| compound | space group | system | theory | remark | result | measured |
|---|---|---|---|---|---|---|
| vanadium boride V₂B₃ | Cmcm, no. 63 | V 2p core-level photoemission, reference: vanadium, in space group 229 | r²SCAN | - | binding energy relative to the Fermi level 513.09 eV; BE shift 0.99 eV; initial-state term of the binding energy shift ΔE_B 0.95 eV; relaxation contribution to the binding energy shift 0.03 eV | - |
| calcium tin telluride Ca₃SnTe₄ | P4/mmm, no. 123 | electrons as charge carriers | HSE06 + spin-orbit coupling | - | thermopower S with 1e+18 carriers/cm³ at 900 K -504 μV/K; thermopower S with 1e+19 carriers/cm³ at 900 K -365 μV/K; thermopower S with 1e+20 carriers/cm³ at 900 K -193 μV/K; thermopower S with 1e+21 carriers/cm³ at 900 K -65 μV/K | - |
| ordered Ba₀.₅Sr₀.₅ZnOTe | P3m1, no. 156 | - | r²SCAN | - | largest linear electro-optic coefficient 3.13 pm/V; (n³r)_max 30.3 pm/V; largest electro-optic n³r normalised to the permittivity along the field 3.32 pm/V | - |
| Sm3Si6N11 | P4bm | - | r²SCAN | 4f levels left out | upper limit of the energy barrier to polarisation reversal 335 meV per atom; upper limit of the intrinsic coercive field 56.4 MV/cm; total-energy difference E(nonpolar reference) − E(polar) 335 meV per atom | - |
| HoSI | Pmmn | - | r2SCAN+rVV10 | - | Δa/a (%) per 1% ΔV/V 0.10; percentage b-axis strain at 1% volumetric strain 0.02; percent c-axis strain at 1% volumetric strain 0.88 | - |
| ordered GeSe₀.₇₅S₀.₂₅ | Pmn2₁, no. 31 | mobile holes (h⁺) | HSE06 + spin-orbit coupling | - | thermopower S with 1e+18 carriers/cm³ at 600 K 628 μV/K; thermopower S with 1e+19 carriers/cm³ at 600 K 431 μV/K; thermopower S with 1e+20 carriers/cm³ at 600 K 240 μV/K; thermopower S with 1e+21 carriers/cm³ at 600 K 97 μV/K | - |
| barium magnesium molybdenum oxide Ba₃MgMo₂O₉ | C2, no. 5 | - | r2SCAN+U | - | per-axis rms displacement of Ba atoms from equilibrium at 0 K 0.035 Å; per-axis rms displacement of Mg atoms from equilibrium at 0 K 0.050 Å; per-axis rms displacement of Mo atoms from equilibrium at 0 K 0.030 Å; per-axis rms displacement of O atoms from equilibrium at 0 K 0.058 Å | - |
| BeGeAsP | Cc, no. 9 | - | r2SCAN + spin-orbit coupling | The undoped crystal's own electrons and holes change the coefficient by 10 μV/K or more up to 10¹⁸ per cm³ at 900 K, and the second set's often at heavier doping and lower temperature too. Those values hang on the gap, and on giving electrons and holes the same relaxation time. r2SCAN usually makes a gap too narrow. HSE06 gives these bands a gap of 1.33 eV | intrinsic Seebeck coefficient at 600 K with DOS scattering 76 μV/K; intrinsic Seebeck coefficient at 900 K with DOS scattering 10 μV/K | - |
| Ca2CuZn2P3 | P63/mmc | - | r²SCAN | - | frequency of the strongest IR mode 272 cm-1; integrated IR intensity (strongest peak) 1617 km/mol; sum of infrared (IR) band intensities 3675 km/mol; ω_LO,max 335 cm-1 | - |
| Ba₂BiSbS₅ | Cmc2₁, no. 36 | electrons as charge carriers | HSE06 + spin-orbit coupling | - | thermopower S with 1e+18 carriers/cm³ at 900 K 27 μV/K; thermopower S with 1e+19 carriers/cm³ at 900 K -14 μV/K; thermopower S with 1e+20 carriers/cm³ at 900 K -163 μV/K; thermopower S with 1e+21 carriers/cm³ at 900 K -76 μV/K | - |
| platinum aluminum tantalum oxide PtAlTaO₆ | P4₂nm, no. 102 | electrons as charge carriers | r2SCAN + spin-orbit coupling | - | maximum PF/τ at 300 K with a Seebeck coefficient of at least 100 μV/K in magnitude 3.2 ×10¹⁰ W/(m K² s) | - |
| NiV2Te2O10 | P-1 | at 300 K | r2SCAN+U | - | cubic anharmonic force as a percentage of the harmonic force at classical thermal displacements 14; percent 4-phonon contribution to τ⁻¹ of heat-carrying phonons 5; coherence contribution to lattice thermal conductivity in percent 8 | - |
| K₂Na(NH₂)₃ | P4₂/m, no. 84 | electrons as charge carriers | r2SCAN + spin-orbit coupling | - | thermopower S with 1e+18 carriers/cm³ at 600 K -492 μV/K; thermopower S with 1e+19 carriers/cm³ at 600 K -296 μV/K; thermopower S with 1e+20 carriers/cm³ at 600 K -125 μV/K | - |
| Y3Sb5O12 | I-43m | - | r²SCAN | - | maximum thickness-shear electromechanical coupling coefficient k² 1.0 %; maximum effective transverse piezoelectric coefficient e_31,f 0.30 C/m2; (e_31,f²/ε)_max 0.57 GPa | - |
| barium magnesium arsenide Ba₂Mg₂As₃ | C2/m, no. 12 | - | r2SCAN and r2SCAN+rVV10 | - | low-frequency dielectric constant 16.3 | - |
| LiTbO2 | Pnma | electrons | HSE | - | thermopower S with 1e+18 carriers/cm³ at 300 K -539 μV/K; thermopower S with 1e+19 carriers/cm³ at 300 K -343 μV/K; thermopower S with 1e+20 carriers/cm³ at 300 K -167 μV/K; thermopower S with 1e+21 carriers/cm³ at 300 K -52 μV/K | - |
| Ba2MnHfSe5 | Cmc21 | - | r2SCAN+rVV10 | - | first moment of the normalized barium partial phonon density of states 88 cm-1; first moment of the normalized manganese partial phonon density of states 165 cm-1; first moment of the normalized hafnium partial phonon density of states 97 cm-1; first moment of the normalized selenium partial phonon density of states 135 cm-1 | - |
| strontium hafnium oxide | Imma, no. 74 | electrons as charge carriers | HSE06 + spin-orbit coupling | - | maximum PF/τ at 300 K with a Seebeck coefficient of at least 100 μV/K in magnitude 4.1 ×10¹⁰ W/(m K² s); maximum PF/τ at 600 K with a Seebeck coefficient of at least 100 μV/K in magnitude 15 ×10¹⁰ W/(m K² s) | - |
| Sr2SmNbO6 | P21/c | - | r²SCAN | - | vibrational free energy at 50 K 54 meV per atom; vibrational free energy at 100 K 51 meV per atom; vibrational free energy at 200 K 39 meV per atom; vibrational free energy at 298 K 18 meV per atom; vibrational free energy at 600 K -85 meV per atom; vibrational free energy at 1000 K -278 meV per atom | - |
| germanium(II) fluoride | P2₁2₁2₁, no. 19 | - | r2SCAN+rVV10 | - | vibrational free energy at 50 K 39 meV per atom; vibrational free energy at 100 K 35 meV per atom; vibrational free energy at 200 K 17 meV per atom; vibrational free energy at 298 K -11 meV per atom; vibrational free energy at 600 K -139 meV per atom; vibrational free energy at 1000 K -366 meV per atom | - |
| intermetallic YPd₂Sn | Fm3̄m, no. 225 | - | r²SCAN | - | per-axis rms displacement of Y atoms from equilibrium at 0 K 0.041 Å; per-axis rms displacement of Pd atoms from equilibrium at 0 K 0.052 Å; per-axis rms displacement of Sn atoms from equilibrium at 0 K 0.038 Å | - |
| barium strontium gallium arsenide Ba₂SrGa₂As₄ | C2/m, no. 12 | electrons as charge carriers | r2SCAN + spin-orbit coupling | The undoped crystal's own electrons and holes change the coefficient by 10 μV/K or more up to 10¹⁸ per cm³ at 300 K, up to 10¹⁹ at 600 K and up to 10²⁰ at 900 K, and the second set's often at heavier doping and lower temperature too. Those values hang on the gap, and on giving electrons and holes the same relaxation time. r2SCAN usually makes a gap too narrow. HSE06 gives these bands a gap of 0.44 eV | thermopower S with 1e+18 carriers/cm³ at 900 K -78 μV/K; thermopower S with 1e+19 carriers/cm³ at 900 K -95 μV/K; thermopower S with 1e+20 carriers/cm³ at 900 K -163 μV/K; thermopower S with 1e+21 carriers/cm³ at 900 K -37 μV/K | - |
| bismuth tin selenide Bi₄SnSe₇ | P3̄m1, no. 164 | - | r2SCAN+rVV10 and r2SCAN | - | electron polaron coupling constant α 0.518; electron polaron binding energy 9.3 meV; electron effective mass including polaronic renormalisation 0.19 m₀; hole Fröhlich coupling constant 0.688; stabilisation energy of the hole polaron 13 meV; effective mass of the hole polaron 0.38 m₀ | - |
| spodiosite-type Ca₂CrO₄Cl | - | - | r2SCAN+U | - | mean Ca on-site force constant 102 N/m; mean Cr on-site force constant 748 N/m; mean Cl on-site force constant 54 N/m; mean O on-site force constant 235 N/m | - |
| rubidium beryllium fluoride RbBe₂F₅ | C2, no. 5 | - | r²SCAN | - | electron polaron coupling constant α 4.94; electron polaron binding energy 225 meV; electron effective mass including polaronic renormalisation 2.2 m₀; mean polar LO phonon energy 42 meV | - |
| KPb2Br5 | I4/mcm | electrons | r2SCAN + spin-orbit coupling | - | thermopower S with 1e+18 carriers/cm³ at 900 K -665 μV/K; thermopower S with 1e+19 carriers/cm³ at 900 K -467 μV/K; thermopower S with 1e+20 carriers/cm³ at 900 K -272 μV/K; thermopower S with 1e+21 carriers/cm³ at 900 K -106 μV/K | - |
| neodymium heptatantalate | P6̄c2, no. 188 | - | r²SCAN | - | piezoelectric stress coefficient e_33 maximized over crystal orientation 0.05 C/m2; longitudinal d_max 2.6 pC/N; largest shear component of the piezoelectric strain tensor 5.1 pC/N; magnitude of the piezoelectric charge constant under hydrostatic pressure 0.0 pC/N; largest longitudinal piezoelectric voltage constant 8.9 mV m/N; square of the maximum thickness-mode electromechanical coupling factor 0.0 % | - |
| Ti2Ru3As2 | R3m | holes | r2SCAN + spin-orbit coupling | The undoped crystal's own electrons and holes change the coefficient by 10 μV/K or more up to 10¹⁸ per cm³ at 600 K and up to 10¹⁹ at 900 K, and the second set's often at heavier doping and lower temperature too. Those values hang on the gap, and on giving electrons and holes the same relaxation time. r2SCAN usually makes a gap too narrow. HSE06 gives these bands a gap of 0.86 eV | thermopower S with 1e+18 carriers/cm³ at 300 K 431 μV/K; thermopower S with 1e+19 carriers/cm³ at 300 K 247 μV/K; thermopower S with 1e+20 carriers/cm³ at 300 K 114 μV/K; thermopower S with 1e+21 carriers/cm³ at 300 K 41 μV/K | - |
| magnesium indium molybdenum oxide MgInMoO₄ | Imma, no. 74 | - | r2SCAN+U and HSE06 | - | frequency of the strongest IR mode 396 cm-1; integrated IR intensity (strongest peak) 934 km/mol; sum of infrared (IR) band intensities 4229 km/mol; ω_LO,max 654 cm-1 | - |
| intermetallic Zr₂RuPtBi₂ | I4̄2d, no. 122 | absolute temperature 600 K | r²SCAN | - | κ_lat 4.1 W/m-K; κ_lat without phonon-isotope scattering 4.1 W/m-K; lattice thermal conductivity of a polycrystal with 100 nm grains 2.7 W/m-K; thermal diffusivity of the lattice 2.2 mm²/s; constant-volume heat capacity 1.83 MJ/(m³ K); heat-capacity-weighted phonon–phonon linewidth in per cent of frequency 1.2 | - |
| ordered BeSnAs₁.₅P₀.₅ | C2, no. 5 | absolute temperature 300 K | r²SCAN | - | κ_lat 24 W/m-K; κ_lat without phonon-isotope scattering 26 W/m-K; lattice thermal conductivity of a polycrystal with 100 nm grains 7.2 W/m-K; thermal diffusivity of the lattice 15 mm²/s; constant-volume heat capacity 1.65 MJ/(m³ K); heat-capacity-weighted phonon–phonon linewidth in per cent of frequency 0.41 | - |
| rock-salt lutetium monosulfide | - | - | r²SCAN | - | formation energy per atom -2.07 eV atom⁻¹ | formation enthalpy -416.6 kJ/mol (powder, 298 K, Knudsen effusion mass spectrometry with Gibbs-Duhem integration) |